- CsRbKIrBr6 in F-43m, No. 216: PBEsol enthalpy of formation -1.28 eV/atom
- ZnBr2 in P-3m1: r²SCAN+D3(BJ) enthalpy of formation -1.15 eV/atom [measured: ZnBr2 (tetragonal, I41/acd): formation enthalpy -329.7 kJ/mol (298 K)]
- SrGdAu2Ga2 in P-3m1, No. 164: r2SCAN enthalpy of formation -0.79 eV/atom
- LaPd2Ga in R-3m, No. 166: AM05 enthalpy of formation -0.81 eV/atom
- Mg6In2N in Fm-3m: r2SCAN enthalpy of formation -0.30 eV/atom
- Li2InGaO4 in I-4, No. 82: RPA@r²SCAN enthalpy of formation -2.07 eV/atom
- KGaGeS4 in I-4, No. 82: HSE06 enthalpy of formation -0.82 eV/atom
- HfZrRh2P2 in R3m: PBEsol enthalpy of formation -1.07 eV/atom
- Zr3InB4 in Pmmm, No. 47: r²SCAN+SOC enthalpy of formation -0.81 eV/atom
- Ti5TaSb2 in P-4m2, No. 115: LDA enthalpy of formation -0.40 eV/atom
- AgPt3 in Pmmm, No. 47: LDA enthalpy of formation 0.04 eV/atom
- AlB2-type NbB2 in P6/mmm: mBEEF enthalpy of formation -0.69 eV/atom [measured: formation enthalpy -251 kJ/mol]